Computed values

| Formula | Symmetry | Theory | Result | experiment |
|---|---|---|---|---|
| orthorhombic palladium disulfide | Pbca | PET-OMATPES (a learned potential that was trained on r2SCAN), at its own relaxed structure and not DFT's | E_f -0.34 eV/atom | formation enthalpy -81 kJ/mol (298 K, thermochemical tables) |
| lithium metal | Im-3m | HSEsol | lattice parameter a 3.457 Å | a = 3.51 Å (bcc, 298 K) |